Computed values

B2 AuZn
functional: SCAN
cell volume per atom: 15.4 Å^3/atom
experiment: volume 16.23 Å³/atom (diffraction)

tetragonal ordered Ba0.5Sr0.5ZrO3 [No. 123]
functional: PBEsol
cell volume per atom: 14.4 Å^3/atom

orthorhombic ordered Sc0.75Ga0.25N [No. 65]
functional: PET-MAD-S 1.6+D3(BJ) (machine-learned potential)
cell volume per atom: 10.8 Å^3/atom

tetragonal TaSi5Ge6 [No. 115]
functional: PBEsol
cell volume per atom: 22.0 Å^3/atom

tetragonal W2AuAl5 [No. 123], +1% equibiaxial strain in (001)
functional: PBE
cell volume per atom: 15.9 Å^3/atom

cubic LiCo3Pt4O12 [No. 204]
functional: PBE+U
cell volume per atom: 10.8 Å^3/atom

ZrTiGe2 [R-3m], +0.8% uniaxial strain along [0001]
functional: PBE
cell volume per atom: 19.0 Å^3/atom

ReSSe [P63mc], at 3 GPa
functional: PBE+D3(BJ)
cell volume per atom: 16.9 Å^3/atom

hexagonal Na2InBC2 [No. 187]
functional: PET-MAD-S 1.6 (machine-learned potential)
cell volume per atom: 14.7 Å^3/atom

MoPt2 [Immm], -1.2% biaxial strain in the (001) plane
functional: MEAM (force field)
cell volume per atom: 14.7 Å^3/atom
experiment: unstrained MoPt2 (Immm): volume 15.06 Å³/atom (diffraction)

tetragonal Ba2NbSnO6 [No. 123], +0.8% equibiaxial strain in (110)
functional: PET-OMat-S (machine-learned potential)
cell volume per atom: 15.0 Å^3/atom

orthorhombic ordered Ba1.5Sr0.5ZrO4 [No. 38], uniaxial strain ∥ [001]: -1.5%
functional: r2SCAN
cell volume per atom: 16.5 Å^3/atom

monoclinic Rb3MnGe2O7 [No. 15]
functional: PBE+U
cell volume per atom: 19.4 Å^3/atom

HfCrN2 [Pmm2]
functional: PBEsol
cell volume per atom: 9.8 Å^3/atom

rhombohedral PbSiAs2 [No. 160], +1.5% equibiaxial strain in (0001)
functional: MACE-MPA-0+D3(BJ) (machine-learned potential)
cell volume per atom: 27.8 Å^3/atom

tetragonal FeCoNi6 [No. 123]
functional: MEAM (force field)
cell volume per atom: 11.1 Å^3/atom

orthorhombic ordered Hf0.75Zr0.25N [No. 65], -1.5% equibiaxial strain in (001)
functional: PBEsol
cell volume per atom: 11.2 Å^3/atom

rhombohedral CrMnCl3Br3 [No. 146]
functional: rev-vdW-DF2
cell volume per atom: 24.3 Å^3/atom

rhombohedral ordered Sn1.5Ge1.5N4 [No. 166], +2.25% equibiaxial strain in (0001)
functional: SevenNet-0 (machine-learned potential)
cell volume per atom: 12.4 Å^3/atom

SnGeSi14 [P-42m], +4.5% uniaxial strain along [001]
functional: PBEsol
cell volume per atom: 21.4 Å^3/atom

trigonal ordered Hg0.5Zn0.5S0.5Se0.5 [No. 156], -0.5% equibiaxial strain in (11-20)
functional: Stillinger-Weber (force field)
cell volume per atom: 23.6 Å^3/atom

HfO2 [P42/nmc], at 8 GPa
functional: PET-OMat-S (machine-learned potential)
cell volume per atom: 10.8 Å^3/atom
experiment: HfO2 (P21/c) at ambient pressure: volume 11.53 Å³/atom (diffraction)

rhombohedral InGaO3 [No. 155]
functional: PBEsol
cell volume per atom: 11.1 Å^3/atom
experiment: InGaO3 (P63/mmc): volume 11.42 Å³/atom (diffraction)

C15 CaPd2 [No. 227]
functional: PBEsol
cell volume per atom: 18.4 Å^3/atom

cubic ZrIr4Hg [No. 216]
functional: LDA
cell volume per atom: 16.1 Å^3/atom

2H-gallium antimonide
functional: PBE
cell volume per atom: 30.0 Å^3/atom

hexagonal InGaAlSb3 [No. 186]
functional: r2SCAN
cell volume per atom: 31.1 Å^3/atom

orthorhombic CdB4Ga [No. 47]
functional: r2SCAN
cell volume per atom: 10.4 Å^3/atom

AgCuBr2 [P3m1]
functional: PBEsol
cell volume per atom: 25.1 Å^3/atom

Cr3Si-type Mo3Os, +2.4% equibiaxial strain in (001)
functional: PBE
cell volume per atom: 16.0 Å^3/atom
experiment: unstrained Mo3Os (Pm-3n): volume 15.33 Å³/atom (diffraction)

BaSrF2Cl2 [R-3m]
functional: vdW-DF-C09
cell volume per atom: 23.9 Å^3/atom

tetragonal WSeO6 [No. 123], at 3 gigapascals
functional: PBEsol
cell volume per atom: 12.3 Å^3/atom